Simulation summary

Crystal  Space group  System  Method  AFM transition temperature T_N from linear-response Jij [K]  measured
perovskite potassium cobalt fluoride  -  transition: Néel  r²SCAN linear response, Monte Carlo  213  Néel temperature 114 K (cubic perovskite)
CaFe2Se4  I422  -  r²SCAN linear response, Monte Carlo  632  -
Sr3Fe2O5  Cmmm  -  r²SCAN linear response, Monte Carlo  245  -
NaFeS2  I-42d  -  r²SCAN linear response, Monte Carlo  1024  -
CsCoO2  C2/c  transition: Néel  PBE+U linear response, Monte Carlo  723  CsCoO2 (Cmce): Néel temperature 423.7 K (by muon-spin relaxation)